Simulation summary

Calculations on WSiC2 (space group P63mc) (uniaxial strain ε = -4.5% along [0001]) with DFT (LDA) yield a theoretical bandgap energy of 0.00 eV.
As measured, GaAl2N3 (alloy, P63mc) has a band gap of 4.87 eV (film, optical transmittance and reflectance). Calculations on GaAl2N3 (space group Immm) (+0.8% uniaxial strain along [100]) with PBEsol+D3(BJ) yield a theoretical bandgap energy of 2.70 eV.
With DFT-HSE06, we obtain for MgCd4SSe4 (space group Imm2) a theoretical bandgap energy of 1.93 eV.
With HSE06@PBE, we obtain for Na6AsPS4Se4 (space group P1) ((001)-plane biaxial strain: +1%, cell clamped out of plane) a theoretical bandgap energy of 2.01 eV.